When rhombohedral InSnSb2 (R-3m, #166) is calculated with r2SCAN (remark: doubtful), the density of states within about 0.2 eV of the Fermi level is 0.488 states/eV per atom.
We ran LDA on orthorhombic ordered Al1.5In0.5SbBi (Fmm2, #42) and found that its calculated band gap is 0.00 eV.
We ran PBEsol on monoclinic ordered RbSi0.5Ge0.5H3 (Pm, #6) and found that its longitudinal speed of sound in a polycrystal is 2.961 km/s, its transverse speed of sound in a polycrystal is 1.682 km/s and its elastic Debye temperature is 215.6 K.
We ran PBEsol on BaNi3 (R-3m) (-1% uniaxial strain along [0001]) and found that its volume is 18.5 Å³ per atom.
We ran r2SCAN on monoclinic ordered Ca2SnSe0.5S3.5 (Pm, #6) and found that its volume is 23.3 Å³ per atom.
We ran r2SCAN on NaCl-type magnesium selenide and found that its volume is 20.4 Å³ per atom.
When cubic TiCo2In (Fm-3m, #225) is calculated with r2SCAN (remark: doubtful), the density of states within about 0.2 eV of the Fermi level is 0.502 states/eV per atom, the mean Fermi velocity is 3.525 10⁵ m/s, the spin polarisation near the Fermi level is 14.76 % and the largest spin moment on one atom is 1.012 μB.
In the lab, LiBr (Fm-3m) shows an electronic permittivity of 3.16 (293 K). In the lab, LiBr (cubic, Fm-3m) shows a refractive index of 1.783 (single crystal, at 589 nm, 298 K). We ran r2SCAN on LiBr (P42/mnm) and found that its lowest optical phonon at the zone centre (negative if imaginary) is 15.87 cm⁻¹, its mean electronic relative permittivity is 2.575, its long-wavelength refractive index (mean over directions) is 1.605 and its birefringence (extraordinary less ordinary index) is -0.002.
When AgCuCdSnSe2S2 (P1) is calculated with PBEsol, the transverse speed of sound in a polycrystal is 1.851 km/s and the elastic Debye temperature is 215.9 K.
We ran PBEsol on orthorhombic Nb2AlSiGe (Imm2, #44) and found that its formation energy is -0.37 eV per atom.
When unstrained InP (zincblende, F-43m) is measured, the highest zone-centre phonon is 308.2 cm⁻¹ (4.2 K, quoted from earlier work). When cubic InP (indium monophosphide) (Fm-3m, #225) (on the lattice of ScP) is calculated with PET-OMat-S (machine-learned potential) (remark: without LO-TO splitting), the highest zone-center phonon is 208 cm⁻¹.
When monoclinic ordered Rb0.2Cs0.6K0.2F (Cm, #8) is calculated with HSE06, the electron effective mass is 0.45 electron masses.
In experiments on CuSbS2 (chalcostibite, Pnma), the highest zone-centre phonon is 335 cm⁻¹ (film, Raman). When chalcostibite CuSbS2 (Pnma) (+3.6% uniaxial strain along [100]) is calculated with PBEsol (remark: without LO-TO splitting), the highest zone-center phonon is 336 cm⁻¹.
When tetragonal TiVN (P4/nmm, #129) is calculated with HSE06, the formation energy is -1.33 eV per atom.
When tetragonal Ta3Cr (P4/mmm, #123) (+1% biaxial strain in the (100) plane) is calculated with PET-OMat-S (machine-learned potential), the energy relative to the unstrained cell is 2.313 meV/atom and the mean in-plane stress, positive in tension is 2.262 GPa.
We ran r2SCAN on tetragonal Ba4GeP (P4/mmm, #123) (+5.4% shear strain between [110] and [001]) and found that its density of states within about 0.2 eV of the Fermi level is 0.629 states/eV per atom, its energy relative to the unstrained cell is 2.653 meV/atom and its shear stress is 0.401 GPa.
When monoclinic CaZn2PI3 (Pm, #6) is calculated with LDA, the formation energy is -0.99 eV per atom.
We ran MACE-MPA-0 (machine-learned potential) on CsLi2RhCl6 (R-3) and found that its shear modulus (Hill average) is 8.53 GPa, its Young's modulus (Hill average) is 21.95 GPa, its elastic constant C11 is 30.39 GPa, its elastic constant C12 is 10.30 GPa, its elastic constant C13 is 9.09 GPa and its elastic constant C33 is 36.83 GPa.
Experimentally, unstrained C (Fd-3m) has a volume of 5.67 Å³/atom (293 K, diffraction). When C (Fd-3m) (-1.2% biaxial strain in the (110) plane) is calculated with SCC-DFTB (tight binding), the volume is 5.5 Å³ per atom.
We ran r2SCAN on tetragonal YB2C2 (P4/mbm, #127) (on the lattice of LaB2C2) and found that its mean distance to the nearest neighbour is 1.793 Å and its mean distance from the Y site to its 16 nearest neighbours is 2.868 Å.
When trigonal PdCd2 (P-3m1, #164) is calculated with HSE06, the bulk modulus is 71 GPa.
We ran PET-OMAD-S (machine-learned potential) on orthorhombic InGa6As5Sb2 (Imm2, #44) (+2% biaxial strain in the (001) plane) and found that its energy relative to the unstrained cell is 4.787 meV/atom and its mean in-plane stress, positive in tension is 1.501 GPa.
We ran r2SCAN on tetragonal HfZrIn (P4/nmm, #129) (remark: without LO-TO splitting) and found that its highest zone-center phonon is 179 cm⁻¹.
We ran r2SCAN+D3(BJ) on rhombohedral NaRhF6 (R-3, #148) (-2.4% biaxial strain in the (0001) plane, other dimensions held) and found that its magnetic moment is 0.25 μB per atom.
We ran HSE06 on cubic AuCu4Ag (F-43m, #216) (on the lattice of AuCu4In) and found that its density of states within about 0.2 eV of the Fermi level is 0.254 states/eV per atom.
We ran PBEsol on orthorhombic Cd3MoN4 (Pmn21, #31) and found that its calculated band gap is 1.36 eV.
We ran PET-MAD-S 1.6 (machine-learned potential) on RbK3N4F2 (Cm) (at 5 GPa) and found that its volume is 16.6 Å³ per atom.
We ran HSE06 on monoclinic ordered Cd0.6Zn0.4Se0.6S0.2Te0.2 (Cm, #8) and found that its volume is 26.8 Å³ per atom.
As measured, FePd3 (Cu3Au type, Pm-3m) has a saturation moment per atom of 1.06 μB (300 K). We ran LDA on tetragonal FePd3 (P4/mmm, #123) and found that its magnetic moment is 0.00 μB per atom.
We ran PBEsol on tetragonal BaSrCuO2Se (I4/mmm, #139) (+1.5% biaxial strain in the (001) plane, other dimensions held) and found that its lowest optical phonon at the zone centre (negative if imaginary) is 77.42 cm⁻¹.
We ran optB86b-vdW on tetragonal PbTe2 (I4/mcm, #140) and found that its density of states within about 0.4 eV of the Fermi level is 0.180 states/eV per atom.
When rhombohedral RbBrF2 (R-3m, #166) (-1.5% biaxial strain in the (0001) plane) is calculated with PBEsol, the energy relative to the unstrained cell is 0.677 meV/atom and the mean in-plane stress, positive in tension is -0.271 GPa.